Calculations on BaF<sub>5</sub>Ni [Immm] with r2SCAN+U shifted to the HSE06 gap yield a n<sub>∞</sub> of 1.66, an ε<sub>∞</sub> of 2.76, a refractive index at 589 nm of 1.69, a zero-frequency electronic birefringence Δn(0) of 0.112, a birefringence value (Δn) at λ = 589 nm of 0.122 and an Abbe's number of 30.
With r2SCAN+U, we obtain for HfMoO<sub>6</sub>V<sub>2</sub> [R3] a total magnetic moment per atom of 0.0 Bohr magnetons per atom.
With hybrid DFT (HSE06), we obtain for pyrochlore samarium stannate (remark: 4f levels left out) a calculated minimum direct band gap of 4.51 eV, a calculated band-gap energy (incl. SOC) of 4.49 eV and a calculated smallest direct gap including spin–orbit coupling (SOC) of 4.49 eV.
Calculations on Cs3Ca2PuCl9 [P-3m1] with r2SCAN+rVV10 yield a shortest Ca–Cl bond length of 2.68 Å, a shortest Pu–Cl bond length of 2.80 Å and a shortest Cs–Cl bond length of 3.83 Å.
Calculations on Na<sub>2</sub>SiO<sub>2</sub>(OH)<sub>2</sub>·4H<sub>2</sub>O [P-1] with r2SCAN+rVV10 yield an occupation n_1s per H atom of 0.4, an occupied H 1s band centre relative to the VBM of -6.28 eV, an occupation n_3p per Si atom of 0.9, an occupied Si 3p band centre relative to the VBM of -3.65 eV, an occupation n_2p per O atom of 5.1 and an occupied O 2p band centre relative to the VBM of -2.71 eV.
With DFT (r2SCAN), we obtain for N<sub>2</sub>Sc<sub>9</sub>Sn<sub>3</sub> [P-3m1] a zz component of the N electric-field-gradient tensor in its principal axis system of -0.03 ×10²¹ V/m².
With r2SCAN+rVV10, we obtain for ordered Sr<sub>0.5</sub>Ca<sub>0.5</sub>SnP [P4mm] a Sr 4d PDOS at E<sub>F</sub> (states/eV/Sr atom) of 0.099, a Ca 3d PDOS at E<sub>F</sub> (states/eV/Ca atom) of 0.080, a Sn 5s PDOS at E<sub>F</sub> (states/eV/Sn atom) of 0.043, a Sn 5p PDOS at E<sub>F</sub> (states/eV/Sn atom) of 0.33 and a P 3p PDOS at E<sub>F</sub> (states/eV/P atom) of 0.27.
With r2SCAN+rVV10, we obtain for the 121Sb Mössbauer spectrum of La4CuAu2Sb8 [I-42m] a mean IS (vs. InSb) of -0.31 mm/s.
Calculations on tellurium [R-3m] with r2SCAN+rVV10 yield a calculated band-gap energy (incl. SOC) of 0.00 eV. When Te (P3221) is measured, the band gap is 0.33 eV.
With DFT (r2SCAN), we obtain for CuAu7 [Fm-3m] (remark: metallic, and in good metals electrons carry most of the heat) a carrier thermal conductivity at 300 K according to the Wiedemann–Franz law of 170 W/(m K), a Pugh's ductility index (B/G) of 6.60, a longitudinal sound velocity of 3.24 km/s, a shear wave velocity of 1.15 km/s, a v<sub>m</sub> of 1.31 km/s, a θ<sub>Debye</sub> of 152 K and a theoretical minimum κ<sub>L</sub> of 0.47 W/(m K).
Calculations on B<sub>2</sub>CeO<sub>6</sub>Sc [R-3] with r2SCAN+U yield an average net Bader charge per Ce atom of 2.27 e, an average net Bader charge per Sc atom of 2.18 e, an average net Bader charge per B atom of 2.41 e and an average net Bader charge per O atom of -1.55 e.
Calculations on AlNiZn<sub>2</sub> [Pmmn] with DFT (r2SCAN) yield an average imaginary part of the interband relative permittivity (800–2500 nm) of 18.
With r2SCAN shifted to the HSE06 gap, we obtain for F<sub>4</sub>MgPb [Cmc2<sub>1</sub>] an optical absorption edge at 1 μm⁻¹ (direct transitions only) of 6.47 eV, a calculated absorption onset relative to the band gap of 0.11 eV, an optical absorption edge at 10 μm⁻¹ (direct transitions only) of 6.70 eV, a direct contribution to the absorption coefficient at 589 nm of 0.00 per μm and an ideal solar cell efficiency for a 0.5 μm thick absorber with direct absorption only of 0.0 %.
With r2SCAN+rVV10, we obtain for NaPu2Br6 [R3] a shortest Na–Br bond length of 2.91 Å and a shortest Pu–Br bond length of 2.92 Å.
Calculations on Au<sub>6</sub>In<sub>2</sub>Y [C2/m] with DFT (r2SCAN) yield an imaginary part of the interband dielectric function at 3 eV of 10 and an imaginary part of the interband dielectric function at 5 eV of 5.6.
Calculations on Bi<sub>2</sub>OSr<sub>3</sub> [Pbam] with hybrid DFT (HSE06) yield a calculated band gap of 0.2 eV.